Task: estimate the HSE result for Co4GaHf3 (space group Im-3m, no. 229).
Answer: density of states within about 0.4 eV of the Fermi level 0.353 states/eV per atom, spin polarisation near the Fermi level 55.42 %, largest spin moment on one atom 1.472 μB and energy of mixing from CoGa and CoHf in the Pm-3m structure 11.23 meV/atom

Q: What does r²SCAN give for MoPt (space group P2_1/m, no. 11) (remark: doubtful)?
A: The mean Fermi velocity is 4.370 10⁵ m/s.

Task: estimate the GGA-PBEsol result for SnHfF6 (space group Fm-3m).
Answer: mean electronic relative permittivity 2.363, long-wavelength refractive index (mean over directions) 1.537 and birefringence (extraordinary less ordinary index) 0.000

Q: What does PET-OMat-S (machine-learned potential) give for HfN3NbTi (space group P312, no. 149)?
A: The volume is 11.2 Å³ per atom.

Task: estimate the r²SCAN result for GaAlIn2NAs3 (space group Pmm2).
Answer: energy of formation -0.27 eV per atom

Q: What does GGA-PBEsol give for Nb2SiSb3 (space group P-4m2)?
A: The bulk modulus is 127 GPa.

Task: estimate the PET-MAD-S 1.6 (machine-learned potential) result for SrHgSi (space group P63/mmc) (+0.8% uniaxial strain along [0001]).
Answer: lowest optical phonon at the zone centre (negative if imaginary) 45.16 cm⁻¹

Task: estimate the r2SCAN+D3(BJ) result for SrGeAs2O8 (space group C2/m).
Answer: calculated band gap 3.79 eV

Task: estimate the PET-MAD-S 1.6 (machine-learned potential) result for F5FrGe2 (space group I4/mmm, no. 139) (remark: without LO-TO splitting).
Answer: top optical phonon 241 cm⁻¹

Task: estimate the HSE12s result for Zr3RhNi2 (space group P4/mmm).
Answer: calculated band gap 0.00 eV

Task: estimate the GGA-PBEsol result for NaRbS (space group P4/nmm, no. 129) (-1% strain applied along the [001] axis).
Answer: lattice constant a 4.667 Å, lattice constant c 7.466 Å, density 2.870 g/cm³, mean distance to the nearest neighbour 2.966 Å, shortest distance from Rb to its first shell of neighbours 3.292 Å and longest distance from Rb to its first shell of neighbours 3.508 Å
Experimentally, unstrained NaRbS (PbFCl type, P4/nmm) has a = 4.696, c = 7.559 Å.

Q: What does r2SCAN+SOC give for MoPdZn2 (space group P4/mmm)?
A: The volume is 14.3 Å³ per atom.

Task: estimate the r2SCAN+D3(BJ) result for GaNSc3 (space group P6_3/mmc, no. 194).
Answer: calculated band gap 0.00 eV

Task: estimate the GGA-PBEsol result for Br3CsPb (space group R-3c, no. 167) ((0001) plane strained biaxially by -3%).
Answer: volume 39.0 Å³ per atom
In the lab, unstrained Br3CsPb (Pnma) shows a volume of 39.66 Å³/atom (293 K, diffraction).

Task: estimate the PBEsol on HSE06 bands with spin–orbit coupling result for ordered In0.75Al0.25N (space group P-43m, no. 215) ((001) plane strained biaxially by -1%).
Answer: electron mobility at 300 K (mean over directions) 1632 cm²/(V s), electron mobility at 300 K (in the strained plane, on average) 1634 cm²/(V s), electron mobility at 300 K (normal to the strained plane) 1629 cm²/(V s), hole mobility at 300 K (mean over directions) 23.34 cm²/(V s), hole mobility at 300 K (in the strained plane, on average) 26.48 cm²/(V s) and hole mobility at 300 K (normal to the strained plane) 17.07 cm²/(V s)
In the lab, In0.75Al0.25N (alloy, P63mc) shows an electron mobility of 2 cm²/(V s) (film, 8e+19 carriers per cm³, RF reactive magnetron sputtered near 300 °C).

Task: estimate the Stillinger-Weber (force field) result for Zn3HgS3Se (space group Amm2).
Answer: shear modulus (Hill average) 31.35 GPa, Young's modulus (Hill average) 83.81 GPa, highest zone-centre vibration of the computed cell 444.6 cm⁻¹, Poisson's ratio (Hill average) 0.337, longitudinal speed of sound in a polycrystal 4.846 km/s and transverse speed of sound in a polycrystal 2.404 km/s